Computed values

## Sc8P3Te4S (#166)
DFT (r2SCAN) results
G: 56.2 GPa
tensile modulus: 137 GPa
Poisson ratio (ν): 0.22
theoretical density: 4.74 g cm⁻³
modulus of hydrostatic compression: 82.9 GPa
universal anisotropy index A^U: 0.37

## Ga2MgO4 (#8)
DFT (r2SCAN) results
G: 95.0 GPa
tensile modulus: 244 GPa
Poisson ratio (ν): 0.29
theoretical density: 5.31 g cm⁻³
modulus of hydrostatic compression: 191 GPa
universal anisotropy index A^U: 0.61
measured: Ga2MgO4 (inverse spinel, Fd-3m): density = 5.33 g/cm³; Ga2MgO4 (spinel, Fd-3m): bulk modulus = 192 GPa (derived from measured elastic constants)

## Fe2La3P2N3 (#139)
DFT (r2SCAN) results
G: 95.7 GPa
tensile modulus: 239 GPa
Poisson ratio (ν): 0.25
theoretical density: 6.83 g cm⁻³
modulus of hydrostatic compression: 157 GPa
universal anisotropy index A^U: 0.07

## Y4GeBi2 (#122)
r²SCAN+rVV10 results
G: 34.3 GPa
tensile modulus: 87.7 GPa
Poisson ratio (ν): 0.28
theoretical density: 7.24 g cm⁻³
modulus of hydrostatic compression: 65.7 GPa
universal anisotropy index A^U: 0.51

## RuV3 (#225)
DFT (r2SCAN) results
G: 91.9 GPa
tensile modulus: 245 GPa
Poisson ratio (ν): 0.33
theoretical density: 8.03 g cm⁻³
modulus of hydrostatic compression: 241 GPa
universal anisotropy index A^U: 0.68

## AgGe2SiP4 (#42)
DFT (r2SCAN) results
G: 39.1 GPa
tensile modulus: 99.9 GPa
Poisson ratio (ν): 0.28
theoretical density: 4.14 g cm⁻³
modulus of hydrostatic compression: 72.3 GPa
universal anisotropy index A^U: 0.63

## CdCu2SiTeSe3 (#8)
DFT (r2SCAN) results
G: 25.2 GPa
tensile modulus: 66.8 GPa
Poisson ratio (ν): 0.32
theoretical density: 5.53 g cm⁻³
modulus of hydrostatic compression: 62.8 GPa
universal anisotropy index A^U: 0.86

## In2CuAgTe4 (#121)
r²SCAN+rVV10 results
G: 17.3 GPa
tensile modulus: 46.4 GPa
Poisson ratio (ν): 0.34
theoretical density: 6.00 g cm⁻³
modulus of hydrostatic compression: 48.8 GPa
universal anisotropy index A^U: 0.92

## Cr3Ta2Ge (#194)
DFT (r2SCAN) results
G: 137 GPa
tensile modulus: 346 GPa
Poisson ratio (ν): 0.27
theoretical density: 11.8 g cm⁻³
modulus of hydrostatic compression: 246 GPa
universal anisotropy index A^U: 0.03

## HfRhSi (Pnma)
DFT (r2SCAN) results
G: 108 GPa
tensile modulus: 275 GPa
Poisson ratio (ν): 0.27
theoretical density: 11 g cm⁻³
modulus of hydrostatic compression: 203 GPa
universal anisotropy index A^U: 0.19

## Ga4Rh5Cr (#47)
DFT (r2SCAN) results
G: 81.6 GPa
tensile modulus: 216 GPa
Poisson ratio (ν): 0.32
theoretical density: 10.3 g cm⁻³
modulus of hydrostatic compression: 202 GPa
universal anisotropy index A^U: 0.32

## Cs2YbMgBi2 (P-4m2)
r²SCAN+rVV10 results
G: 9.4 GPa
tensile modulus: 24.3 GPa
Poisson ratio (ν): 0.29
theoretical density: 6.03 g cm⁻³
modulus of hydrostatic compression: 19.2 GPa
universal anisotropy index A^U: 1.7

## Ga2Ru2SrC (#123)
DFT (r2SCAN) results
G: 96.3 GPa
tensile modulus: 234 GPa
Poisson ratio (ν): 0.22
theoretical density: 7.56 g cm⁻³
modulus of hydrostatic compression: 130 GPa
universal anisotropy index A^U: 0.40

## Ni4ScP3 (#123)
DFT (r2SCAN) results
G: 75.1 GPa
tensile modulus: 198 GPa
Poisson ratio (ν): 0.32
theoretical density: 6.21 g cm⁻³
modulus of hydrostatic compression: 179 GPa
universal anisotropy index A^U: 0.34

## Ga3Rh2Mn (#123)
DFT (r2SCAN) results
G: 65.8 GPa
tensile modulus: 172 GPa
Poisson ratio (ν): 0.31
theoretical density: 9.50 g cm⁻³
modulus of hydrostatic compression: 150 GPa
universal anisotropy index A^U: 0.85

## Ni16Ti6Si7 (#225)
DFT (r2SCAN) results
G: 116 GPa
tensile modulus: 295 GPa
Poisson ratio (ν): 0.27
theoretical density: 6.94 g cm⁻³
modulus of hydrostatic compression: 215 GPa
universal anisotropy index A^U: 0.01

## MgLa3N (#221)
r²SCAN+rVV10 results
G: 36.7 GPa
tensile modulus: 91.3 GPa
Poisson ratio (ν): 0.24
theoretical density: 5.49 g cm⁻³
modulus of hydrostatic compression: 59.6 GPa
universal anisotropy index A^U: 0.02

## Zr10Ga3Bi3 (P-62m)
DFT (r2SCAN) results
G: 53.7 GPa
tensile modulus: 139 GPa
Poisson ratio (ν): 0.29
theoretical density: 8.24 g cm⁻³
modulus of hydrostatic compression: 110 GPa
universal anisotropy index A^U: 0.28

## Pd5Sr (#191)
DFT (r2SCAN) results
G: 49.0 GPa
tensile modulus: 130 GPa
Poisson ratio (ν): 0.32
theoretical density: 9.24 g cm⁻³
modulus of hydrostatic compression: 120 GPa
universal anisotropy index A^U: 0.11
measured: density = 9.266 g/cm³ (Cu5Ca type)

## GaPt6Mg (#123)
DFT (r2SCAN) results
G: 85.4 GPa
tensile modulus: 227 GPa
Poisson ratio (ν): 0.33
theoretical density: 17.5 g cm⁻³
modulus of hydrostatic compression: 223 GPa
universal anisotropy index A^U: 0.42

## La5YAg6 (Cmmm)
DFT (r2SCAN) results
G: 18.5 GPa
tensile modulus: 50.0 GPa
Poisson ratio (ν): 0.35
theoretical density: 7.30 g cm⁻³
modulus of hydrostatic compression: 56.8 GPa
universal anisotropy index A^U: 0.36

## Al4AgIrY2 (#38)
DFT (r2SCAN) results
G: 57.2 GPa
tensile modulus: 143 GPa
Poisson ratio (ν): 0.25
theoretical density: 6.31 g cm⁻³
modulus of hydrostatic compression: 92.3 GPa
universal anisotropy index A^U: 0.60

## V3Fe3Al2 (R3m)
DFT (r2SCAN) results
G: 125 GPa
tensile modulus: 305 GPa
Poisson ratio (ν): 0.22
theoretical density: 6.43 g cm⁻³
modulus of hydrostatic compression: 181 GPa
universal anisotropy index A^U: 0.02

## Zn3Ir3Mg2 (#38)
DFT (r2SCAN) results
G: 62.2 GPa
tensile modulus: 165 GPa
Poisson ratio (ν): 0.32
theoretical density: 11.5 g cm⁻³
modulus of hydrostatic compression: 155 GPa
universal anisotropy index A^U: 0.20

## YZr2 (Cmcm)
DFT (r2SCAN) results
G: 29.7 GPa
tensile modulus: 77.6 GPa
Poisson ratio (ν): 0.31
theoretical density: 5.73 g cm⁻³
modulus of hydrostatic compression: 63.8 GPa
universal anisotropy index A^U: 1.0

## CdRbGeAs2 (#2)
r²SCAN+rVV10 results
G: 18.4 GPa
tensile modulus: 45.6 GPa
Poisson ratio (ν): 0.24
theoretical density: 5.12 g cm⁻³
modulus of hydrostatic compression: 27.0 GPa
universal anisotropy index A^U: 0.87

## C17H23NO4 (#1)
r²SCAN+rVV10 results
G: 7.5 GPa
tensile modulus: 19.4 GPa
Poisson ratio (ν): 0.28
theoretical density: 1.42 g cm⁻³
modulus of hydrostatic compression: 14.5 GPa
universal anisotropy index A^U: 0.70

## Ga4Ag2YCa (#38)
DFT (r2SCAN) results
G: 47.2 GPa
tensile modulus: 117 GPa
Poisson ratio (ν): 0.24
theoretical density: 6.61 g cm⁻³
modulus of hydrostatic compression: 75.0 GPa
universal anisotropy index A^U: 0.28

## Ta2La2SrN6 (#139)
DFT (r2SCAN) results
G: 78.5 GPa
tensile modulus: 199 GPa
Poisson ratio (ν): 0.26
theoretical density: 7.95 g cm⁻³
modulus of hydrostatic compression: 138 GPa
universal anisotropy index A^U: 0.59

## RuLa2Sr (#164)
DFT (r2SCAN) results
G: 10.3 GPa
tensile modulus: 26.9 GPa
Poisson ratio (ν): 0.31
theoretical density: 5.10 g cm⁻³
modulus of hydrostatic compression: 21.2 GPa
universal anisotropy index A^U: 2.4

## C40 VSi2
DFT (r2SCAN) results
G: 163 GPa
tensile modulus: 379 GPa
Poisson ratio (ν): 0.16
theoretical density: 4.75 g cm⁻³
modulus of hydrostatic compression: 187 GPa
universal anisotropy index A^U: 0.06
measured: shear modulus = 147.9 GPa (single crystal, Hill average of measured single-crystal elastic constants), Young's modulus = 342.6 GPa (single crystal, Hill average of measured single-crystal elastic constants), Poisson's ratio = 0.158 (single crystal, Hill average of measured single-crystal elastic constants), density = 4.7 g/cm³ (hexagonal), bulk modulus = 167.2 GPa (single crystal, Hill average of measured single-crystal elastic constants)

## Pd5AuAs (P4/mmm)
DFT (r2SCAN) results
G: 47.7 GPa
tensile modulus: 130 GPa
Poisson ratio (ν): 0.37
theoretical density: 11.9 g cm⁻³
modulus of hydrostatic compression: 163 GPa
universal anisotropy index A^U: 0.26